Calculated properties

[DFT-PBEsol] ZrGe3O8 (space group C222): cell volume per atom = 11 Å³ per atom
[rev-vdW-DF2] hexagonal BN: cell volume per atom = 9 Å³ per atom; vs observed: volume 9.04 Å³/atom (diffraction)
[DFT-PBEsol] Pb2TeO5 (space group C2/c): cell volume per atom = 15 Å³ per atom; vs observed: volume 14.66 Å³/atom (diffraction)
[DFT (r2SCAN)] CsCl-type LiCl: cell volume per atom = 17 Å³ per atom; vs observed: LiCl (Fm-3m): volume 17.00 Å³/atom (diffraction)